At the rVV10 level, triclinic C6H4F8N2O6 (P-1) (uniaxial strain ε = -1% along [100]) shows a volume per atom of 10.4 Å³/atom. Experimentally, unstrained C6H4F8N2O6 (P-1) has a volume of 11.69 Å³/atom (293 K, diffraction).
At the PET-OMat-S (machine-learned potential) level, tetragonal Mn-Ir-Tl-Al compound Mn2Ir4TlAl (P4/mmm) (remark: not the ground state) shows a volume per atom of 14.9 Å³/atom.
At the DFT-LDA level, monoclinic carbon tetrafluoride (C2/c) (8 GPa) shows a volume per atom of 8.8 Å³/atom.
At the DFT-LDA level, monoclinic Tl2TeS4 (C2/m) shows a volume per atom of 24.5 Å³/atom.
According to rVV10, Ge8H24N6NiO4 (P-1) has a volume per atom of 12.2 Å³/atom.
According to EAM (force field), orthorhombic Ti-Ta-Co-Al compound Ti3TaCo4Al4 (Pmm2) (remark: doubtful: it relaxed to a cell whose proportions differ from the given one's by over 8%) has a volume per atom of 15.0 Å³/atom.
According to rVV10, PtCu3 (Pm-3m) (-3% uniaxial strain along [110]) has a volume per atom of 13.1 Å³/atom.
According to rVV10, trigonal VW3S4Te4 (P3m1) has a volume per atom of 22.2 Å³/atom.
At the PET-OMat-S (machine-learned potential) level, cubic Fe3Ge (iron germanide) (Pm-3m) shows a volume per atom of 12.0 Å³/atom. In the lab, Fe3Ge (P63/mmc) shows a volume of 12.21 Å³/atom (diffraction).
According to PET-OMAD-S (machine-learned potential), Mn2B (I4/mcm) has a volume per atom of 8.5 Å³/atom. In the lab, it shows a volume of 9.29 Å³/atom (diffraction).
At the MS-B86bl level, trigonal Sn3Pb2Si3 (tin lead silicide) (P3m1) (2 GPa) shows a volume per atom of 29.6 Å³/atom.
At the r²SCAN level, monoclinic Sn4Zn2S3Se3 (C2/m) shows a volume per atom of 23.5 Å³/atom.
At the AM05 level, C15 CaNi2 (Fd-3m) shows a volume per atom of 14.8 Å³/atom.
At the PET-OMat-S (machine-learned potential) level, hexagonal Mg-Pt-Al compound Mg2PtAl (P63/mmc) shows a volume per atom of 18.0 Å³/atom.
At the OFR2 level, tetragonal Li8Si (lithium silicide) (I4/mmm) shows a volume per atom of 17.2 Å³/atom.
According to r²SCAN, CrAs2 (P-6m2) has a volume per atom of 17.1 Å³/atom.